DFT results

Al7Cr [Fm-3m] by rev-vdW-DF2 → D(E) averaged from about 0.4 eV below to about 0.4 eV above EF 0.521 states/eV per atom, spin polarisation of the electronic states near the Fermi level -3.76 %, largest local spin magnetic moment μ_spin 2.716 μ_B
PtMn3 [Pm-3m] by r2SCAN → D(E) averaged from about 0.2 eV below to about 0.2 eV above EF 0.751 states/eV per atom, mean Fermi velocity ⟨vF⟩ 3.403 10⁵ m/s, spin polarisation of the electronic states near the Fermi level -60.76 %, largest local spin magnetic moment μ_spin 4.024 μ_B; vs observed: ordered moment = 3 μB (for Mn, give or take 0.3, at 77 K, by neutron diffraction, on a powder)
Ir2CaBaN2 [P-4m2], neutral Ir self-interstitial, pure-element reservoirs, 24-atom supercell by r2SCAN+D3(BJ)-ATM+SOC (remark: doubtful: it includes the strain energy of another functional's geometry) → E_f 3.37 eV
NbTiC [R3m] by r2SCAN → unit-cell edge length a 6.136 Å, length of lattice vector c 15.06 Å
CrMoAs2 [Pmc21], (010) surface, 18.7 Å film by r2SCAN+rVV10 → specific surface energy 2.63 J/m2
Ca6Pd2Ge [P-62m], (10-10) surface, 20.1 Å film by r2SCAN → D(E) averaged from about 0.2 eV below to about 0.2 eV above EF 0.684 states/eV per atom
Sn5La2 [P2/m], Ba-for-La substitution (12-fold site), 1/8 substitution by r2SCAN (remark: doubtful) → substitutional energy 0.93 eV
SnCuScS3 (110) [Cmc2_1], d_slab = 10.8 Å by HSE06 → specific surface energy 0.35 J/m2
α-VSr2O4 (001) [I4/mmm], d_slab = 12.6 Å by PBEsol → D(E) averaged from about 0.2 eV below to about 0.2 eV above EF 0.371 states/eV per atom, spin polarisation of the electronic states near the Fermi level 84.28 %
CdPb3SeTe3 [Pmmm], neutral Pb on the Te site (site 1 of 2), pure-element reservoirs, 32-atom supercell by r2SCAN (remark: doubtful) → E_f 1.98 eV
HgCuSI (010) [Pna2_1], d_slab = 8.3 Å by r2SCAN → ionisation energy 5.39 eV
M-type TaGdO4, Nb-for-Gd substitution, 1/4 substitution by r2SCAN → substitutional energy 5.14 eV
hexagonal-diamond Ge, substitutional Cu, 1/48 substitution by r2SCAN → substitutional energy 1.48 eV
Ti2FeO5 (001) [Cmcm], d_slab = 20.0 Å by PBEsol → WF 3.67 eV
ZnCu11Y [P-1] by PBEsol → D(E) averaged from about 0.4 eV below to about 0.4 eV above EF 0.372 states/eV per atom
cinnabar (HgS) [P3_221], Pd-for-Hg substitution, 1/12 substitution by HSE06 → calculated maximum gap around the Fermi energy 1.377 eV, calculated highest occupied to lowest unoccupied eigenvalue gap 1.377 eV; vs observed: undoped HgS (P3221): band gap = 2.0 eV
hcp Ni [P63/mmc], Fe substituting for Ni, 1 in 36 by r2SCAN → D(E) averaged from about 0.4 eV below to about 0.4 eV above EF 1.334 states/eV per atom, spin polarisation of the electronic states near the Fermi level -77.12 %, net spin magnetic moment per cell 26.46 μ_B, largest local spin magnetic moment μ_spin 3.125 μ_B
GaZnAsS [R3m] by r2SCAN+D3(BJ) → volume per atom 20.9 A^3/atom
wurtz-stannite AgCd2GaSe4 [Pmn21] by r2SCAN → volume per atom 26.9 A^3/atom
Sn3Ge3STe5 [P1], neutral vacant Ge site (next to 2 S and 4 Te), pure-element reservoirs, 24-atom supercell by AM05 (remark: doubtful: it includes the strain energy of another functional's geometry) → E_f 0.15 eV
GaZr4Si [I422], neutral Zr self-interstitial, periodic cell with 24 atoms by LDA → D(E) averaged from about 0.4 eV below to about 0.4 eV above EF 0.727 states/eV per atom
NiCaSb2 [P4/nmm], neutral vacant Sb site (4-fold site), periodic cell with 32 atoms by r2SCAN+rVV10 → D(E) averaged from about 0.4 eV below to about 0.4 eV above EF 0.563 states/eV per atom
WMoU2B8 [Amm2] by LDA (remark: doubtful) → volume per atom 10.0 A^3/atom
Ni2TiNa2S4 [C2/m] by SevenNet-0 (machine-learned potential) → bulk modulus 48 GPa
SnTiHfS6, neutral vacant S site (site 1 of 2) in a sheet, periodic cell with 36 atoms by HISS+SOC → calculated maximum gap around the Fermi energy 1.334 eV, calculated highest occupied to lowest unoccupied eigenvalue gap 1.334 eV
Sn3PdBa2 [Fmmm], neutral vacant Pd site, periodic cell with 24 atoms by r2SCAN → mean outward displacement of first-shell atoms from the defect site -0.007 Å, displacement d_max of the most displaced host atom 0.041 Å
GaCu2La2 [P4/mbm] by PBEsol → D(E) averaged from about 0.4 eV below to about 0.4 eV above EF 0.752 states/eV per atom
Co6ScGe6 (10-11) [P6/mmm], d_slab = 11.3 Å by r2SCAN → D(E) averaged from about 0.2 eV below to about 0.2 eV above EF 0.614 states/eV per atom
Ba5Mg [C2/m] by r2SCAN → unit-cell edge length a 15.36 Å, unit-cell edge length b 4.493 Å, length of lattice vector c 10.96 Å, crystallographic density Dx 3.399 g/cm³, nearest-neighbor distance averaged over all atoms 3.857 Å, cell angle beta (conventional cell) 113.3 °
AuBe12 [I4/mmm], Ag-for-Au substitution, 1/4 substitution by PBEsol → substitutional energy 0.47 eV
Ga2PAs [P-4m2], neutral vacant As site, periodic cell with 32 atoms by r2SCAN (remark: doubtful) → net spin magnetic moment per cell 0.925 μ_B
CaH2F4 [Fddd] by HSE06 → unit-cell edge length a 5.579 Å, unit-cell edge length b 10.12 Å, length of lattice vector c 10.73 Å